DFT-r2SCAN gives hexagonal NaLuO2 (No. 194) a magnetization M of 0.00 Bohr magnetons per atom.
DFT-PBE gives orthorhombic lanthanum dioxycarbonate (No. 40) a density of 5.25 g/cc, an energy relative to competing phases of 20 meV atom⁻¹ and a cohesive energy of 6.80 eV/atom.
r2SCAN+U gives monoclinic nickel(III) oxyhydroxide (No. 4) a density of 4.57 g/cc, an energy relative to competing phases of 36 meV atom⁻¹ and an electronic DOS g(EF) of 0.03 per eV per atom. As measured, NiO(OH) (β) has a density of 4.68 g/cm³.
HSE06+D3 predicts that orthorhombic CuHgSeBr (No. 51) has an average volume per atom of 25.0 A^3/atom. In experiments on CuHgSeBr (Pmma), the volume is 25.45 Å³/atom (diffraction).
DFT-PBE predicts that triclinic sodium aluminium hydride (No. 2) has an incompressibility of 4 GPa.
DFT-HSE06 predicts that monoclinic Na2Nb3Tc3Te6 (No. 6) has a calculated energy gap of 0.35 eV.
PBE0 predicts that rhombohedral caesium hexafluoroarsenate (No. 148) has a calculated minimum vertical gap between the valence and conduction bands of 9.10 eV, a density of 3.60 g/cc and an energy relative to competing phases of -282 meV atom⁻¹.
r2SCAN+rVV10 gives monoclinic RbSb2 (No. 12) a density of 4.89 g/cc, an energy relative to competing phases of -17 meV atom⁻¹ and a cohesive energy of 2.54 eV/atom.
DFT-r2SCAN predicts that hexagonal LaAuAl (No. 189) has an average volume per atom of 23.4 A^3/atom.
DFT-r2SCAN predicts that orthorhombic NiGeSe (No. 29) has a shear modulus μ of 72.5 GPa and a modulus of elasticity in tension of 179 GPa.
DFT-r2SCAN predicts that cubic Gd4IrAu3 (No. 229) has an average volume per atom of 22.8 A^3/atom.
DFT-HSE06 predicts that Na5AuSb2 (R-3m) has a calculated minimum vertical gap between the valence and conduction bands of 1.33 eV.